First-principles data

[HISS] InMnF3 (100) surface (C2/m), t_film = 21.6 Å (remark: not the ground state): VBM depth below vacuum = 6.13 eV
[DFT (PBEsol)] Cu3Si2 (R-3m): mean atomic volume = 12.2 Å^3/atom
[optB86b-vdW] YbMn2Ge2 (I4/mmm) (remark: 4f moments left out): net spin moment = 0.77 Bohr magnetons per atom
[HSEsol] VPd2Au2 (I4/mmm): N(E) within ~0.4 eV of EF = 0.576 states/eV per atom
[OFR2] FeGe2 (I4/mcm): N(E) within ~0.4 eV of EF = 0.455 states/eV per atom, degree of spin polarisation around EF = -7.47 %, maximum local spin moment = 1.529 μ_B; vs measured: ordered moment = 1.2 μB (tetragonal Al2Cu type, for Fe)
[HSE06 hybrid DFT] ZrAuGa (F-43m): computed band gap = 0.91 eV
[r2SCAN meta-GGA] CsRbPdSe2 (100) surface (Imm2), t_film = 15.3 Å: VBM depth below vacuum = 2.51 eV
[r2SCAN meta-GGA] Cu2Al3 (P-3m1), Pb substituting for Cu, 1 in 12: length of lattice vector a = 4.127 Å, cell length c = 5.241 Å, doped-site bond distance d_avg, averaged over the 11 nearest neighbours = 3.003 Å, per-atom volume change ΔV/V0 = 6.284 %
[r2SCAN meta-GGA] SnSi4 (Imma), neutral silicon interstitial, periodic cell with 50 atoms: computed HOMO-LUMO gap = 0.000 eV
[DFT-LDA] ZrSe2Cl2 (C2/m) (remark: doubtful: it includes the strain energy of another functional's geometry): formation energy per atom = -1.46 eV/atom
[AM05] ZrTi2N3 (C2/m): N(E) within ~0.4 eV of EF = 0.409 states/eV per atom
[DFT (PBEsol)] Mo4As3P (Pm), arsenic-site nickel (site 1 of 3), 1 out of 12: N(E) within ~0.4 eV of EF = 0.616 states/eV per atom
[mBEEF] TaSnS4 (C2/m) (remark: doubtful: it includes the strain energy of another functional's geometry): formation energy per atom = -0.64 eV/atom
[HSE06 hybrid DFT] Zn8S5Te3 (Cm): length of lattice vector a = 27.27 Å, cell length b = 4.031 Å, cell length c = 6.969 Å
[DFT (PBEsol)] Mo3Cr4 (I4/mmm): elastic constant C33 = 478.4 GPa, elastic constant C44 = 88.67 GPa, isotropic Poisson ratio (VRH) = 0.321, polycrystalline longitudinal sound velocity = 6.831 km/s, isotropic aggregate VS = 3.506 km/s, ΘD (elastic) = 496.7 K
[PET-OMat-S (machine-learned potential)] TaWV2S8 (Pmm2), Al substituting for V (site 1 of 2), 1 in 4 (remark: doubtful: it includes the strain energy of another functional's geometry): energy of substitution = 1.71 eV
[r2SCAN+rVV10] Cd3Zn2S3Se2 (Imm2) (remark: doubtful: it includes the strain energy of another functional's geometry): formation energy per atom = -0.83 eV/atom
[DFT (PBEsol)] Nb5Sn (Cmmm): incompressibility = 175 GPa
[r2SCAN meta-GGA] Ti3Ir2Ge3 (P-62m), neutral Ti-on-Ir antisite, 24-atom cell: mean radial displacement of the defect's first coordination shell (positive outward) = 0.015 Å, largest atomic shift in the host crystal = 0.029 Å
[r2SCAN meta-GGA] Ta4Nb (I4/m): computed band gap = 0.00 eV
[HSE06 hybrid DFT] Hf4FePt (P4/mcc), (101) surface, 6.3 Å film: N(E) within ~0.2 eV of EF = 0.620 states/eV per atom
[HSE06 hybrid DFT] L12 TiPd3 (Pm-3m), titanium-site manganese, 1 out of 8: energy of substitution = 0.02 eV
[DFT (PBEsol)] SrCuAs (P63/mmc), copper-site lead, 1 out of 8: energy of substitution = 1.69 eV
[DFT-LDA] Al2B4N5P (R3), two-dimensional crystal, 1L nanosheet (remark: doubtful): EA = 3.98 eV
[r2SCAN+D3(BJ)-ATM] Cd3Ga2GeO8 (Cm), neutral cadmium-site vacancy (site 2 of 3), periodic cell with 28 atoms: total magnetic moment per cell = 2 μ_B, maximum local spin moment = 0.662 μ_B
[HSE06 hybrid DFT] cubic NaO3Cl (110) surface, t_film = 9.3 Å: EA = 0.98 eV
[r2SCAN meta-GGA] 3R-CuAlO2, copper-site antimony, 1 out of 13: computed width of the largest electronic gap close to EF = 0.918 eV, computed HOMO-LUMO gap = 0.386 eV
[SG4] Mg2HgZnTe4 (P3m1), (11-20) surface, 9.0 Å film (remark: doubtful: it includes the strain energy of another functional's geometry): γ_surf = 0.21 J/m^2
[DFT (PBEsol)] Cs4Mg2Cd2Sb3As (Fmm2): mean atomic volume = 34.1 Å^3/atom
[SevenNet-l3i5 (machine-learned potential)] monoclinic HfO2 (110) surface (P21/c), t_film = 7.2 Å: γ_surf = 1.26 J/m^2
[HSE06 hybrid DFT] Li2AgAsS4 (100) surface (I-42m), t_film = 5.5 Å: EA = 3.46 eV
[PBEsol+D3] B6P5Sb (Cm), S substituting for P (site 4 of 5), 1 in 10 (remark: doubtful: it includes the strain energy of another functional's geometry): energy of substitution = 1.04 eV